DFT results

Rh2Ge (Pnma) by DFT-r2SCAN → volume per atom 14 A^3/atom; vs experiment: volume = 13.73 Å³/atom (diffraction)
orthorhombic HfCaO3 (Pnma) by r2SCAN+rVV10 → shear modulus of elasticity 102 GPa, modulus of elasticity 256 GPa